Calculated properties

| compound | symmetry | system | method | calculated bandgap energy [eV] | measured |
|---|---|---|---|---|---|
| BiInS3 | P21/m | - | DFT-PBEsol | 1.2 | BiInS3 (Pnma): band gap 1.3 eV (film, 500 nm, optical absorption) |
| Li2NiW2O8 | P-1, #2 | - | DFT-PBEsol | 0.7 | - |
| Ga2AlP3 | I-4m2, #119 | - | PBE0@PBE | 2.9 | - |
| InAlSe3 | P6_3/mmc, #194 | at the lattice parameters of InAlS3 | HSE03 | 1.4 | - |
| CaZnO2 | R3m, #160 | - | HSE06@PBE | 3.2 | - |
| wurtzite lithium fluoride | - | - | HSE06@PBE | 9.9 | LiF (Fm-3m): band gap 13.7 eV (single crystal, direct) |
| AuNiPdSn | P3m1 | +1.2% biaxial strain in the (11-20) plane | PBE+SOC | 0.0 | - |
| In3Ga2AlN6 | P3m1, #156 | +3% [11-20] uniaxial strain | HSE06@PBE | 1.1 | - |